First-principles data

Formula & Space group & Case & Theory & Remark & Result & measured \\
\hline
YNbO4 & P-4m2 & - & revPBE & - & volume 12.1 Å³ per atom & YNbO4 (C2/c): volume = 12.22 Å³/atom (diffraction) \\
C54-TiSi2 & - & at 12 GPa & DFT-LDA & without LO-TO splitting & highest zone-center phonon 493 cm⁻¹ & - \\
ScBN2 & P3m1 & - & GW (G0W0@PBE) & - & calculated band gap 3.19 eV & - \\
ordered In0.25Ga0.75S & P3m1 & - & r²SCAN+D4 & - & calculated band gap 1.79 eV & - \\
GaAl4P4As & R3m & at 4 GPa & HSE06+D3(BJ) & - & calculated band gap 1.99 eV & - \\
Ba4Ti3O10 & Cmce & ε_[010] = -2.25%, uniaxial & DFT (PBEsol) & - & longest distance from Ba to its first shell of neighbours 2.845 Å; mean transverse strain 0.476 % & - \\
Li2PbSn & P4/mmm & +1.5% uniaxial strain along [110] & vdW-DF-cx & doubtful: the k-mesh, or the interpolation on it, may be too coarse & density of states within about 0.2 eV of the Fermi level 0.389 states/eV per atom; mean Fermi velocity 10.16 10⁵ m/s & - \\
Pt5NiGe2Si2 & Cm & -3% biaxial strain in (001), no Poisson relaxation & SevenNet-l3i5 (machine-learned potential) & - & energy relative to the unstrained cell 37.38 meV/atom; mean in-plane stress, positive in tension -14.23 GPa & - \\
Mo5Ge3 & I4/mcm & - & r2SCAN meta-GGA & - & formation energy -0.11 eV per atom & - \\
Cd2HgZn3S6 & P3m1 & - & DFT (PBEsol) & - & calculated smallest direct gap 0.820 eV & - \\
CsAu3O2 & P-3m1 & - & PBEsol+U & doubtful: it relaxed to a cell whose proportions differ from the given one's by over 8% & volume 23.9 Å³ per atom & - \\
ZrWN2 & P-6 & - & SCAN & - & density of states within about 0.4 eV of the Fermi level 0.155 states/eV per atom & - \\
Ti3N2O3 & Cmcm & at 6 GPa & DFT (PBE) & - & lattice constant a 3.811 Å; lattice constant b 9.684 Å; lattice constant c 9.787 Å; density 4.039 g/cm³; mean distance to the nearest neighbour 1.953 Å; mean distance from the Ti site to its 6 nearest neighbours 1.999 Å & - \\
4H-SiC & - & ε_[1-100] = +2.4%, uniaxial & MACE-MPA-0 (machine-learned potential) & - & volume 10.7 Å³ per atom & unstrained SiC (R3m): volume = 10.34 Å³/atom (diffraction) \\
ordered Sn0.1Si0.4Ge0.5 & I-4 & ε_[001] = +1%, uniaxial & HSE06@PBE & - & calculated band gap 1.00 eV & - \\
Cu2GaAlO4 & P-3m1 & - & GW (G0W0@PBEsol) & - & calculated smallest direct gap 3.545 eV & - \\
NbWMo2Ge8 & Pmmm & - & AM05 & - & formation energy -0.20 eV per atom & - \\
simple cubic Sb & - & at 4.5 GPa & PET-OMAD-S (machine-learned potential) & - & volume 26.8 Å³ per atom & Sb (Pm-3m) at ambient pressure: volume = 31.55 Å³/atom (diffraction) \\
HgBa2CdO4 & P4/mmm & using the HgBa2CuO4 cell parameters & RPBE & - & density of states within about 0.2 eV of the Fermi level 0.352 states/eV per atom & - \\
AgCuS & Cmcm & at 20 GPa & DFT-LDA & - & volume 12.9 Å³ per atom & AgCuS (Cmcm) at ambient pressure: volume = 18.00 Å³/atom (diffraction) \\
rock-salt ScN & Fm-3m & +1% biaxial strain in the (001) plane & DFT (PBE) & - & lowest optical phonon at the zone centre (negative if imaginary) 249.3 cm⁻¹ & - \\
TiSiO4 & P2 & -3% biaxial strain in the (100) plane & B3LYP & - & calculated smallest direct gap 6.049 eV & - \\
Cs2CdHgCl6 & Fm-3m & - & WC & - & electron effective mass 0.18 electron masses & - \\
NbTi2Mo3N6 & P3m1 & at 7.5 GPa & DFT (PBEsol) & - & calculated band gap 0.00 eV & - \\
LaPb2TaO6 & P4/mmm & - & DFT (PBE) & - & volume 16.6 Å³ per atom & - \\
Li4CaN2 & I41/amd & biaxial ε∥ = -1.2%, (001) plane & DFT (PBEsol) & - & strain normal to the (001) plane 0.591 % & - \\
Zn3PbSSe2Te & Pm & - & DFT (PBE) & - & mean distance from the Pb site to its 4 nearest neighbours 3.029 Å & - \\
cubic BaSnO3 & Pm-3m & - & AM05 & - & volume 14.4 Å³ per atom & volume = 13.87 Å³/atom (diffraction) \\
Hf3SnO8 & P-43m & - & DFT (PBEsol) & doubtful & hole mass (harmonic mean over directions) 1.596 m_e & - \\
Cd4ZnTe5 & Cm & - & MACE-MPA-0 (machine-learned potential) & - & formation energy -0.49 eV per atom & - \\
ordered Ga0.4Al0.6P & I-4m2 & at 1.5 GPa & BLYP+D3(BJ) & - & calculated band gap 1.78 eV & - \\
Li2RhGaO4 & P-3m1 & - & DFT (PBEsol) & - & volume 11.2 Å³ per atom & - \\